First-principles data

r2SCAN gives Cu3V2 (I4/mmm, #139) a volume of 12.1 Å³/atom. HSE06 gives Sc3Co (P63/mmc) (on the lattice of Sc3Sn) a spin polarisation near the Fermi level of 2.35 % and a largest spin moment on one atom of 2.220 μB. r2SCAN gives Zn4GeSe5 (I4) (remark: without LO-TO splitting) a highest zone-center phonon of 197 cm-1. HSE06 predicts that In4MgO8Zn (R3m, #160) has a calculated smallest direct gap of 2.832 eV. r2SCAN predicts that CN3Ta4 (Pmm2, #25) has a lattice constant a of 2.874 Å, a lattice constant b of 5.926 Å, a lattice constant c of 5.131 Å, a density of 14.78 g/cm³ and a mean distance to the nearest neighbour of 2.224 Å. PET-OMAD-S (machine-learned potential) predicts that CsKLi2ZrS4 (P2) (remark: without LO-TO splitting) has a highest zone-center phonon of 454 cm-1. r2SCAN+D3(BJ) predicts that MgAg2SnS4 (P-42m) (remark: doubtful: it includes the strain energy of another functional's geometry) has a formation energy of -0.70 eV/atom. r2SCAN predicts that B2AsSb (R3m) (-1.5% uniaxial strain along [1-100]) has an energy relative to the unstrained cell of 2.904 meV/atom and a uniaxial stress, positive in tension of -3.869 GPa. PBEsol gives Ag2Ca2F2SeTe (P4mm, #99) (remark: doubtful) a hole mass (harmonic mean over directions) of 0.706 m_e. PET-MAD-S 1.6 (machine-learned potential) gives LaSr2Ca3 (P4/mmm) a volume of 45.5 Å³/atom. HSE06+D3 predicts that F2HLa (R3m, #160) (remark: without LO-TO splitting) has a highest zone-center phonon of 1309 cm-1. PBEsol gives Y2O2Te (yttrium oxytelluride) (I4/mmm, #139) (P = 5 GPa) a lowest optical phonon at the zone centre (negative if imaginary) of 91.74 cm⁻¹, a mean lattice thermal conductivity at 300 K of 9.532 W/(m K), a lattice thermal conductivity across the c axis at 300 K of 11.65 W/(m K) and a mean lattice thermal conductivity at 300 K with a single isotope of each element of 9.735 W/(m K). OFR2 gives F6MoV (R-3, #148) (remark: doubtful) an electron effective mass of 1.88 m_e. SevenNet-0 (machine-learned potential) predicts that AuNiPdTi (I-4m2, #119) has a lowest optical phonon at the zone centre (negative if imaginary) of 117.3 cm⁻¹. AM05 gives Sr2NCl (strontium nitride chloride) (R-3m, #166) a volume of 22.8 Å³/atom. When it is measured, the volume is 22.81 Å³/atom (diffraction). DD-PBE0 gives RbScTe2 (P63/mmc) (on the lattice of RbYTe2) a calculated smallest direct gap of 2.253 eV. PBE0 gives Cd2O8Zr3 (C2/m, #12) a calculated smallest direct gap of 5.694 eV, a shear modulus (Hill average) of 36.52 GPa, a Young's modulus (Hill average) of 99.81 GPa, a Poisson's ratio (Hill average) of 0.366, a longitudinal speed of sound in a polycrystal of 5.537 km/s and a transverse speed of sound in a polycrystal of 2.543 km/s. PBEsol predicts that AlO6Sr2V (Fm-3m, #225) (remark: doubtful) has a hole mass (harmonic mean over directions) of 1.068 m_e. r2SCAN predicts that AlBaGaS4 (P4/nbm, #125) has a hole mass (harmonic mean over directions) of 0.768 m_e. HSE06 predicts that Heusler AlRu2Ta (Fm-3m, #225) (remark: doubtful) has a calculated smallest direct gap of 0.938 eV. PET-OMat-S (machine-learned potential) gives AlMg3Pd4 (I4/mmm, #139) a shear modulus (Hill average) of 27.97 GPa, a Young's modulus (Hill average) of 77.08 GPa, an elastic constant C11 of 157.7 GPa, an elastic constant C12 of 57.20 GPa, an elastic constant C13 of 100.8 GPa and an elastic constant C33 of 113.1 GPa. PBEsol predicts that AlS4W (Cmmm, #65) (strained +5.4% in shear between [100] and [001]) has a mean distance to the nearest neighbour of 2.324 Å, a shortest distance from S to its first shell of neighbours of 2.267 Å and a longest distance from S to its first shell of neighbours of 2.495 Å. LDA predicts that Cs4Pt2S2SeTe (Cm, #8) (remark: doubtful) has a mean electronic relative permittivity of 6.684 and a long-wavelength refractive index (mean over directions) of 2.585. PBEsol gives ST12 germanium (remark: without LO-TO splitting) a highest zone-center phonon of 283 cm-1. Experiment gives Ge (diamond, Fd-3m) a highest zone-centre phonon of 300.7 cm⁻¹ (single crystal, 298 K, Raman scattering). vdW-DF2 gives CaF6NaRb2 (Fm-3m, #225) (P = 6 GPa) a lowest optical phonon at the zone centre (negative if imaginary) of -46.00 cm⁻¹. r2SCAN predicts that LuO6Sr2W (C2/m, #12) has a volume of 13.6 Å³/atom. HSE06 predicts that CoSiTi4 (I422, #97) has a calculated band gap of 0.00 eV. HSE06 predicts that Ga2Ge2O7 (C2/m) (on the lattice of Sc2Ge2O7) has a mean distance to the nearest neighbour of 1.818 Å and a mean distance from the Ga site to its 6 nearest neighbours of 2.101 Å. r2SCAN gives CdF2 (Pnma) a static dielectric constant of 11.5. Measurements on CdF2 (cubic fluorite, Fm-3m) find a static permittivity of 8 (radio-frequency impedance). PBEsol predicts that NNi2Si2Sr (I4/mmm, #139) (+2% axial strain in the [100] direction) has a density of states within about 0.2 eV of the Fermi level of 0.331 states/eV per atom, an energy relative to the unstrained cell of 1.975 meV/atom and a uniaxial stress, positive in tension of 2.314 GPa. PBEsol predicts that AgAsCaSr (F-43m, #216) has a longitudinal speed of sound in a polycrystal of 4.002 km/s, a transverse speed of sound in a polycrystal of 2.309 km/s and an elastic Debye temperature of 260.8 K. r2SCAN+D3(BJ) gives Xe (xenon) (P63/mmc, #194) a volume of 61.2 Å³/atom.